We ran DFT-r2SCAN on Au2Pt2Mo (space group P-3m1, #164) (uniaxially strained by +2% along [1-100], zero transverse strain) and found that its mean nearest-neighbour (NN) spacing is 2.759 Å, its shortest Au–neighbor distance in the first coordination shell is 2.811 Å and its longest Au bond length in the first coordination shell is 3.057 Å.
We ran DFT-r2SCAN on ZnCuScMg (space group F-43m, #216) and found that its unit cell dimension a is 6.437 Å, its density is 4.935 g/cm3 and its mean nearest-neighbour (NN) spacing is 2.787 Å.
We ran HISS on RhSn2 (space group I4/mcm) and found that its volume per atom is 19 Å³ per atom. Measurements on it find a volume of 19.37 Å³/atom (diffraction).
We ran DFT (LDA) on In2GeSTe2 (space group P3m1, #156) (remark: doubtful: it relaxed to a cell whose proportions differ from the given one's by over 8%) and found that its density of electronic states g(E) within roughly 0.2 eV on either side of the Fermi level is 0.459 states/eV per atom.
When Ag2Nb3 (space group I4/mmm, #139) is calculated with DFT-HSE06 (remark: without LO-TO splitting), the maximum zone-center phonon frequency (no LO-TO splitting) is 255 1/cm.
We ran r²SCAN+rVV10 on FeMgF6 (space group R-3, #148) (remark: doubtful: the average over energy may be far from the value at the Fermi level itself, and can even change the other way) and found that its density of electronic states g(E) within roughly 0.2 eV on either side of the Fermi level is 0.637 states/eV per atom.
We ran AM05 on Ba2MgSeO6 (space group Fm-3m) and found that its G_VRH is 77.80 GPa, its modulus of elasticity (Hill average) is 193.2 GPa, its single-crystal elastic constant C11 is 193.8 GPa, its single-crystal elastic constant C12 is 89.77 GPa and its single-crystal elastic constant C44 is 101.9 GPa.
When chalcopyrite copper gallium sulfide is calculated with GW (G0W0@HSE06), the calculated smallest valence-to-conduction band gap at the same k-point is 2.117 eV. In experiments on it, the band gap is 2.5 eV (chalcopyrite, 298 K).